Simulation summary

* ordered NbPd2In0.5Ga0.5 (Pmmm): r²SCAN+SOC average DOS within approximately ±0.4 eV of the Fermi level 0.617 states/eV per atom
* (100)-oriented Pd3Rh surface (I4/mmm), 7.7 Å film: r2SCAN (remark: doubtful) WF 5.0 eV
* IrNaRbF6 (P312): LDA maximum spin magnetic moment on a single atom 0.668 μB
* TlFrCl3, slab model of the (110) surface, about 8 Å thick: PBEsol calculated Eg (direct) 2.194 eV
* In2AgSr (Cmcm): r²SCAN+SOC average DOS within approximately ±0.4 eV of the Fermi level 0.355 states/eV per atom
* Sn4Ge2STe5 (P3m1): HSE06 calculated widest band gap in the vicinity of the Fermi level 0.435 eV, calculated gap between the highest occupied and lowest unoccupied levels 0.435 eV
* Co3Pt (I4/mmm), (100) surface, 9.0 Å film: r2SCAN WF 4.6 eV
* SnPt6Ti (P4/mmm), substitutional Al on the Sn site (Al_Sn), 1 in 4: HSE06 (remark: doubtful: it includes the strain energy of another functional's geometry) substitution energy E_sub -1.3 eV
* InGa5P6 (P2), neutral P vacancy (next to 3 Ga and 1 In), 24-atom cell, from the pure elements: r2SCAN E_f 3.2 eV
* Ga2Te5 (I4/m): r²SCAN+rVV10 calculated widest band gap in the vicinity of the Fermi level 1.174 eV, calculated gap between the highest occupied and lowest unoccupied levels 1.174 eV [expt.: Ga2Te5 (I4/m): smallest direct gap 1.36 eV (film, optical absorption corrected for scattering)]
* hexagonal LaBr3 (P63/m), neutral La monovacancy (V_La), 24-atom cell: HSE12s calculated widest band gap in the vicinity of the Fermi level 3.986 eV, calculated gap between the highest occupied and lowest unoccupied levels 0.084 eV, total spin moment per cell 3 μB, maximum spin magnetic moment on a single atom 0.404 μB [expt.: undoped LaBr3 (P63/m): optical gap 5.4 eV (10 K, synchrotron luminescence excitation spectra)]
* La3YNi8 (Cm): r2SCAN average DOS within approximately ±0.4 eV of the Fermi level 0.615 states/eV per atom
* GaTa2Hf2Si (C2): HSE06 volume per atom 18 Å³ per atom
* AgGdGe (P-62m): PBEsol E_form -0.7 eV/atom
* H2CuFe2As2O10 (P-1), substitutional Sn on the As site (Sn_As), 1 in 4: AK13 (remark: not the ground state) total spin moment per cell 21 μB, maximum spin magnetic moment on a single atom 4.158 μB
* PdMoTi2 (Fm-3m), neutral Pd-on-Ti antisite (Pd_Ti), 32-atom cell: r2SCAN average DOS within approximately ±0.4 eV of the Fermi level 0.646 states/eV per atom
* Ga4NAs3 (Amm2), neutral N monovacancy (V_N), 32-atom cell: r²SCAN+SOC average DOS within approximately ±0.4 eV of the Fermi level 0.126 states/eV per atom
* delafossite InCuO2 (R-3m), substitutional Pd on the In site (Pd_In), 1 in 7: PBEsol+SOC total spin moment per cell 0.942 μB, maximum spin magnetic moment on a single atom 0.520 μB, maximum absolute m_orb over all atomic sites 0.038 μB
* In6P2As3Sb (P2/m): LDA average DOS within approximately ±0.4 eV of the Fermi level 0.485 states/eV per atom
* Co2YSi2 (I4/mmm), substitutional Fe on the Co site (Fe_Co), 10% Fe: r²SCAN+rVV10 average DOS within approximately ±0.4 eV of the Fermi level 0.480 states/eV per atom
* Ag4Au7Pd (P-1), neutral Pd-on-Ag antisite (Pd_Ag) (next to 3 Ag, 8 Au and 1 Pd), 24-atom cell, from the pure elements: HSE06 (remark: doubtful: it includes the strain energy of another functional's geometry) E_f -0.3 eV
* SnBa3Cl2 (Immm): r2SCAN E_form -1.8 eV/atom
* (11-20)-oriented WVNb2C3 surface (R3m), 6.1 Å film: PBEsol calculated Eg 0.0 eV
* BaMg6Ag4 (P-6m2), In substituting for Mg (11-fold site), 1 in 18: r2SCAN average DOS within approximately ±0.4 eV of the Fermi level 0.500 states/eV per atom
* ordered In0.4Ga0.6As0.6Sb0.4 (I-4m2), neutral Ga monovacancy (V_Ga) (next to 4 Sb), 30-atom cell, from the pure elements: PET-MAD-S 1.6 (machine-learned potential) E_f 2.6 eV
* CrBaP2O7 (P-1), substitutional Au on the Cr site (Au_Cr), 1 in 4: PBEsol total spin moment per cell 11 μB, maximum spin magnetic moment on a single atom 3.221 μB
* Al2MnV, slab model of the (110) surface, about 12 Å thick, with In for the outermost Al: BEEF-vdW (remark: doubtful) WF 4.5 eV
* Sc3YC2S2 (P3m1), neutral C-on-S antisite (C_S) (next to 3 Sc and 3 Y), 32-atom cell: LDA calculated gap between the highest occupied and lowest unoccupied levels 0.000 eV
* Mg6S5Se (C2/m), substitutional P on the S site (P_S) (site 2 of 3), 1 in 20: r2SCAN total spin moment per cell 1 μB, maximum spin magnetic moment on a single atom 0.452 μB
* orange HgI2 (I41/amd), isolated sheet, 2 layers: r²SCAN+D3(BJ) VBM depth below vacuum 6.5 eV
* SnSSe (P63mc): r²SCAN+D3(BJ) calculated Eg 1.1 eV [expt.: SnSSe (alloy, P-3m1): band gap 1.59 eV (nanostructure, diffuse reflectance)]
* Bi4InBa (F-43m): SCAN+rVV10 589 nm reflectivity 64.28 %, RI at 589 nm 2.445, Im(ñ) at 589 nm 3.939, RI at 193 nm 0.575, Im(ñ) at 193 nm 1.835